First-principles data

| Formula | Space group | Case | Method | Result | experiment |
|---|---|---|---|---|---|
| barium gadolinium oxide Ba₃Gd₄O₉ | R3, No. 146 | - | r²SCAN | largest local moment 6.83 μB; magnetisation μ0M 0.00 T; min(E_non-FM) − EFM -2 meV per magnetic atom | - |
| CaHgSn | P63mc | - | r²SCAN | ρ 7.56 g/cc; formation energy ΔEcp relative to the most competing phases -58 meV/atom; cohesive energy 2.54 eV/atom; electronic DOS g(EF) 0.12 per eV per atom | - |
| YRh2GeSi | P4/nmm | - | r²SCAN | net magnetization 0.00 μ_B/atom | - |
| tantalum niobium silicide TaNbSi | Pnma, No. 62 | - | GGA-PBE | V/N 16.6 Å³/atom | - |
| Co-Rh-Zn compound CoRh₂Zn | Fm-3m, No. 225 | transition: Curie | PBE linear response, Monte Carlo | Curie temperature from linear response 860 K | - |
| Ta3MoB4 | Pmm2 | - | GGA-PBE | heat of formation -0.74 eV/atom | - |
| Sr2Au3Cd | Cm | - | r²SCAN | V/N 25.5 Å³/atom | - |
| scandium niobium iron silicide ScNbFeSi₂ | C2/m, No. 12 | double counting: fixed, kelvin: 600 | PBEsol+DMFT at 600 K with a fixed double counting | magnetic-ion PDOS normalized to the total DOS at the poorer DMFT gap edge (0 when the gap is absent or determined by a wide band) 0.0 % | - |
| Sc-Fe-Os compound Sc₂FeOs₃ | P6₃/mmc, No. 194 | - | r²SCAN | ρ 12.34 g/cc; formation energy ΔEcp relative to the most competing phases 4 meV/atom; cohesive energy 6.57 eV/atom; electronic DOS g(EF) 0.61 per eV per atom | - |
| Sr₂FeO₃I | I4mm, No. 107 | - | r²SCAN+U+rVV10 | V/N 19.4 Å³/atom | - |
| vacancy-ordered double perovskite Rb2SnBr6 | Fm-3m | - | an optimally tuned hybrid (PBE-based, with a spin-orbit correction) | offset of the lowest direct gap above the band gap, calculated with the optimally tuned hybrid 0.00 eV | - |
| ZnBe3Se4 | I-42m | - | HSE | calculated bandgap 3.53 eV | - |
| potassium thallium vanadium oxide KTl₂VO₄ | P-1, No. 2 | - | r²SCAN+rVV10 | ρ 6.11 g/cc; formation energy ΔEcp relative to the most competing phases 2 meV/atom; cohesive energy 4.67 eV/atom | - |
| MnReO4 | P-1 | - | r²SCAN | heat of formation -1.84 eV/atom | - |
| Li4GdAs2 | R-3m | - | r²SCAN+rVV10 | modulus of rigidity 45.5 GPa; E 105 GPa | - |
| U₂CP | P6₃/mmc, No. 194 | - | r²SCAN | ρ 11.05 g/cc; formation energy ΔEcp relative to the most competing phases 189 meV/atom; cohesive energy 6.09 eV/atom; electronic DOS g(EF) 0.35 per eV per atom | - |
| TaNSe | P2₁3, No. 198 | - | HSE | calculated bandgap 2.00 eV | - |
| beta-tin Ge | I4₁/amd, No. 141 | - | HSE | V/N 18.6 Å³/atom | Ge (Fd-3m): volume 22.64 Å³/atom (298 K, diffraction) |
| MgI₂O₈ | P2, No. 3 | - | r²SCAN | ρ 4.99 g/cc; formation energy ΔEcp relative to the most competing phases 191 meV/atom; cohesive energy 3.06 eV/atom | - |
| HfMnCo2H | Immm | transition: Curie | r²SCAN linear response, Monte Carlo | Curie temperature from linear response 1149 K | - |
| CsTaI6 | R-3 | - | rev-vdW-DF2 | net magnetization 0.00 μ_B/atom | - |
| Na3BiOsVO8 | P1 | - | r²SCAN | heat of formation -1.81 eV/atom | - |
| silver antimonide Ag₃Sb | Pmm2, No. 25 | - | r²SCAN | ρ 9.38 g/cc; formation energy ΔEcp relative to the most competing phases 115 meV/atom; cohesive energy 2.67 eV/atom; electronic DOS g(EF) 0.28 per eV per atom | density 9.75 g/cm³ (dyscrasite, X-ray density from cell) |
| BeGeP₂ | Pna2₁, No. 33 | - | r²SCAN | heat of formation -0.33 eV/atom | - |
| ordered Ga₀.₅Al₀.₅Te | Pmn2₁, No. 31 | - | r²SCAN | ρ 4.43 g/cc; formation energy ΔEcp relative to the most competing phases 101 meV/atom; cohesive energy 3.10 eV/atom | - |
| ordered Cs₀.₂Li₀.₈Cl | I-4, No. 82 | - | r²SCAN+rVV10 | ρ 2.37 g/cc; cohesive energy 3.49 eV/atom | - |
| CsCl-type RbBr | Pm-3m | - | r²SCAN0 | V/N 34.9 Å³/atom | RbBr (Fm-3m): volume 40.65 Å³/atom (diffraction) |
| β-Mn₂V₂O₇ | - | - | r²SCAN+U | largest local moment 4.14 μB; magnetisation μ0M 0.83 T; min(E_non-FM) − EFM 1 meV per magnetic atom | Mn2V2O7 (alpha, triclinic, P-1): ordered moment 5.19 μB (single crystal, for Mn, 4 K, single-crystal neutron diffraction refinement) |
| dysprosium indium nitride Dy₃InN | Pm-3m, No. 221 | - | r²SCAN | V/N 22.0 Å³/atom | volume 21.92 Å³/atom (diffraction) |
| lithium titanium vanadium oxide LiTiVO₄ | P4₁, No. 76 | element: Li | r²SCAN+U | maximum strain on full Li insertion 0.4 %; average lithium insertion voltage 1.71 V; specific capacity Q at full Li insertion 152 mAh/g | - |
| potassium chromium fluoride K₃Cr₄F₁₂ | R-3, No. 148 | - | r²SCAN+U+rVV10 | net magnetization 0.79 μ_B/atom | - |
| Zr-Rh-Ir-Bi compound Zr₃Rh₂IrBi₃ | Imm2, No. 44 | - | HSE | calculated bandgap 1.49 eV | - |